{"compound": "TaW2", "space_group": "I4/mmm", "method": "PBE", "calculated VBM–CBM gap [eV]": 0.00}
{"compound": "In2AlGaAs4", "space_group": "Pm", "system": "+2.25% biaxial strain in the (010) plane", "method": "PBEsol+D3", "calculated VBM–CBM gap [eV]": 0.00}
{"compound": "BiTiScLaO6", "space_group": "Pm, no. 6", "system": "at 6 GPa", "method": "PBEsol", "calculated VBM–CBM gap [eV]": 0.00}
{"compound": "AlGaNP", "space_group": "Cm, no. 8", "system": "(001)-plane biaxial strain: -1.6%", "method": "SCAN", "calculated VBM–CBM gap [eV]": 0.20}
{"compound": "In2GaAlO6", "space_group": "P-6m2", "system": "+3.6% biaxial strain in the (0001) plane", "method": "PBEsol", "calculated VBM–CBM gap [eV]": 1.50}
{"compound": "zinc blende GaP", "space_group": "F-43m, no. 216", "lab value": "band gap = 2.26 eV (300 K)", "method": "B3LYP", "calculated VBM–CBM gap [eV]": 2.87}
{"compound": "CuAu-ordered AlInAs2", "space_group": "P-4m2", "system": "+1.6% uniaxial strain along [110], other dimensions held", "method": "GW (G0W0@PBE)", "calculated VBM–CBM gap [eV]": 1.05}
{"compound": "SnNbS4", "space_group": "P-3m1, no. 164", "method": "r²SCAN+D3(BJ)", "calculated VBM–CBM gap [eV]": 0.00}
{"compound": "GaInSb2", "space_group": "P3m1, no. 156", "system": "(10-10)-plane biaxial strain: -1.2%", "lab value": "unstrained Ga0.5In0.5Sb (alloy, F-43m): band gap = 0.34 eV", "method": "PBEsol", "calculated VBM–CBM gap [eV]": 0.00}
{"compound": "cubic perovskite PbCsBr3", "system": "[110] axis strained uniaxially by +1.2%", "method": "PBE", "calculated VBM–CBM gap [eV]": 1.77}
{"compound": "rock salt LiH", "system": "(111)-plane biaxial strain: -2.4%", "method": "GW (G0W0@PBE)", "calculated VBM–CBM gap [eV]": 4.78}
{"compound": "GaIn2Sc5N8", "space_group": "Cm, no. 8", "system": "[100] axis strained uniaxially by -0.75%", "method": "PBEsol", "calculated VBM–CBM gap [eV]": 1.02}
{"compound": "monoclinic In2Ge2O7", "system": "at 6 GPa", "lab value": "In2Ge2O7 (C2/m) at ambient pressure: band gap = 4.43 eV", "method": "HSE06@PBE", "calculated VBM–CBM gap [eV]": 4.00}
{"compound": "Sb2O4Se", "space_group": "C2/m, no. 12", "system": "at 6 GPa", "method": "PBEsol", "calculated VBM–CBM gap [eV]": 0.00}
{"compound": "Cd3F2Br2Cl2", "space_group": "Fmmm, no. 69", "system": "[010] axis strained uniaxially by +1%", "method": "optB86b-vdW", "calculated VBM–CBM gap [eV]": 2.17}
{"compound": "In3GaSb4", "space_group": "Amm2, no. 38", "system": "uniaxially strained by +3.6% along [010], zero transverse strain", "method": "r2SCAN", "calculated VBM–CBM gap [eV]": 0.00}